Computed values

Within GGA-PBE, CdZn2S3 (Imm2) (+0.5% biaxial strain in the (100) plane) is found to have a lowest zone-center optical phonon frequency (negative if imaginary) of 63.04 cm-1, an ε<sub>∞</sub> (isotropic average) of 6.063 and a polarization-averaged long-wavelength refractive index of 2.462.
trigonal Al<sub>2</sub>GaO<sub>6</sub>Sc (P-3m1) was studied in GGA-PBE, where its bulk modulus B<sub>0</sub> equals 196 GPa.
tetragonal CuMnP (P4/nmm) (uniaxially strained by -2.4% along [100]) was studied in GGA-PBE, where its atomic volume equals 12.4 A^3/atom.
trigonal Mo<sub>3</sub>S<sub>7</sub>SeW (P3m1) was studied in rev-vdW-DF2, where its computed min. direct gap equals 1.234 eV.
Within GGA-PBEsol, CuAu-ordered AsGa<sub>2</sub>Sb (P-4m2) is found to have a lowest zone-center optical phonon frequency (negative if imaginary) of 57.19 cm-1.
tetragonal CSiSn<sub>2</sub> (P-4m2) was studied in PET-MAD-S 1.6 (machine-learned potential), where its atomic volume equals 21.2 A^3/atom.
Within PET-OMat-S (machine-learned potential), monoclinic AlBiPd<sub>2</sub>V<sub>4</sub> (Cm) is found to have an atomic volume of 15.7 A^3/atom.
Within PBE+D3(BJ), hexagonal Cl<sub>2</sub>MoN<sub>2</sub>Nb (P-6m2) is found to have an atomic volume of 14.6 A^3/atom.
Within RPBE, orthorhombic BiNbO<sub>6</sub>Pb<sub>2</sub> (Amm2) (-2% isotropic strain within the (010) plane) (remark: doubtful: it relaxed to a cell whose proportions differ from the given one's by over 8%) is found to have an electron effective mass of 0.51 m_e.
Within GGA-PBEsol, trigonal C<sub>4</sub>Mo<sub>2</sub>SiTi (P3m1) (ordered, space group P3m1, 10% unlike pairs) is found to have a N(E) within ~0.4 eV of E<sub>F</sub> of 0.468 states/eV per atom and a total energy minus that of the P3m1 configuration in which 20% of pairs are unlike of 27.50 meV/atom.
L10 FePd (P4/mmm) (at 1.5 GPa) was studied in GGA-PBEsol, where its net magnetic moment μ equals 1.62 Bohr magnetons per atom. When FePd (alloy, Fm-3m) at ambient pressure is measured, the saturation moment per atom is 1.685 μB (magnetic induction).
Within LDA, Fe3Ga (I4/mmm) (remark: not the ground state) is found to have a net magnetic moment μ of 0.37 Bohr magnetons per atom.